compound; symmetry; case; method; V/N [Å3/atom]; experiment
LiAg; Cmcm; -; r2SCAN; 17; LiAg (Pm-3m): volume = 15.90 Å³/atom (diffraction)
Ti4Pt3NiSi8; Pm; +1% uniaxial strain along [001]; PET-OMat-S (machine-learned potential); 15; -
HfSnS4; P2/m, #10; +3% (100) biaxial strain; optB88-vdW; 24; -
NiAs-type SnCu; -; uniaxial strain ε = -1.5% along [0001]; r2SCAN+SOC; 18; unstrained SnCu (P63/mmc): volume = 19.33 Å³/atom (diffraction)
ZnBi2O6; Pmn2_1, #31; uniaxial strain ε = +1.2% along [010]; MACE-MPA-0 (machine-learned potential); 14; -
Cu3In4; I4/mmm; -; r2SCAN; 19; -
SrCaHfAlO6; F-43m, #216; -; MACE-MPA-0 (machine-learned potential); 12; -
Zr3N; R-3c; -; r2SCAN; 18; -